Calculated properties

| compound | symmetry | case | functional | remark | result | expt. |
|---|---|---|---|---|---|---|
| Cs2ClI | R-3m | - | MACE-MPA-0 (machine-learned potential) | - | compression modulus 8 GPa | - |
| Sc3In2N5 | R-3m | (0001)-plane biaxial strain: +1.5% | HSE06 hybrid DFT | - | calculated E_g^dir 3.208 eV | - |
| Al3NAs2 | I-4m2 | - | GGA-PBEsol | - | compression modulus 95 GPa | - |
| La2Co2AlAs | P4mm | (001)-plane biaxial strain: +1.5% | GGA-PBE | - | calculated band gap E_g 0.00 eV | - |
| Cd4Hg2SeTe5 | P3m1 | - | GGA-PBEsol | - | V/N 33.3 Å3/atom | - |
| InGa3Se4 | Cm | uniaxial strain ∥ [100]: +1.5% | PBE+D3(BJ) | - | distance from In to its farthest first-shell neighbor 2.633 Å; mean transverse normal strain -0.181 % | - |
| BeCd2HgSe4 | Pmm2 | - | HSE06@PBE | - | calculated E_g^dir 1.324 eV | - |
| BaSrZr2O6 | Pmm2 | - | MACE-MPA-0 (machine-learned potential) | without LO-TO splitting | highest phonon wavenumber at q = 0 (without LO–TO splitting) 746 cm^-1 | - |
| WS2 | P63/mmc | 1 GPa | PBE+D3(BJ) | - | calculated band gap E_g 0.82 eV | WS2 (layered van der Waals crystal, P63/mmc): band gap = 1.4 eV (300 K, ionic liquid-gated ambipolar transistor transfer curves) |
| TiAu2 | I4/mmm | - | GGA-PBE | - | DOS within ~0.2 eV of E_F 0.569 states/eV per atom; mean magnitude of the group velocity on the Fermi surface 2.193 10⁵ m/s; near-E_F spin polarization 37.73 %; highest spin moment of any atom 0.221 μB | - |
| Pb2SrTi3O9 | Amm2 | at the lattice parameters of Ba2SrTi3O9 | mBJ | - | harmonic average of the effective mass of holes over crystal directions 0.872 mₑ | - |
| NaO | P63/mmc | - | r2SCAN meta-GGA | doubtful | DOS within ~0.4 eV of E_F 1.737 states/eV per atom | - |
| CoCd5O6 | P3m1 | - | DFT-LDA | - | calculated band gap E_g 0.00 eV | - |
| SnSi4Ge5 | I-4 | - | rSCAN | - | formation energy from the elements 0.04 eV atom⁻¹ | - |
| layered perovskite KLaTiO4 | - | - | B3LYP | - | calculated E_g^dir 4.481 eV | band gap = 4.09 eV (powder) |
| Ni2NCl | P-4m2 | - | GGA-PBEsol | - | V/N 12.4 Å3/atom | - |
| wurtzite InN | P63mc | +1.5% uniaxial strain along [1-100] | r2SCAN meta-GGA | - | V/N 15.7 Å3/atom | unstrained InN (P63mc): volume = 15.39 Å³/atom (diffraction) |
| MgYGaO4 | I4mm | - | GGA-PBEsol | - | harmonic average of the effective mass of holes over crystal directions 1.488 mₑ | - |
| NaLiIr2O4 | P2/m | - | MACE-MPA-0 (machine-learned potential) | - | V/N 10.9 Å3/atom | - |
| phenacite-type Ge3N4 | - | - | GGA-PBE | - | V/N 12.7 Å3/atom | - |
| Ti3ReS5Se3 | P3m1 | - | vdW-DF-cx | doubtful: it includes the strain energy of another functional's geometry | formation energy from the elements -0.98 eV atom⁻¹ | - |
| Fe | Im-3m | (001)-plane biaxial strain: +0.8% | EAM (force field) | - | energy difference ΔE with respect to the unstrained lattice 0.997 meV/atom; direction-averaged in-plane stress σ_ip (positive for tension) 1.715 GPa | - |
| In2GaAlO6 | R3 | - | SevenNet-l3i5 (machine-learned potential) | - | compression modulus 180 GPa | - |
| Mn2Fe3Pd7 | Fmmm | on the lattice of Mn2Fe3Ni7 | r2SCAN meta-GGA | doubtful: it relaxed to a cell whose proportions differ from the given one's by over 8% | net magnetic moment μ 1.57 μ_B/atom | - |